compound & space group & case & theory & volume per atom [A^3/atom] & experiment \\
\hline
Ga$_{3}$AlPAs$_{3}$ & P3m1, no. 156 & under biaxial strain of +2% in the (0001) plane & DFT (PBEsol) & 23 & - \\
YZn$_{4}$Ag & F-43m, no. 216 & - & WC & 17 & - \\
LaCl$_{2}$Br & R-3m, no. 166 & - & PET-MAD-S 1.6+D3(BJ) (machine-learned potential) & 27 & - \\
cubic hafnium oxide & - & - & DFT-LDA & 10 & volume = 11.15 Å³/atom (diffraction) \\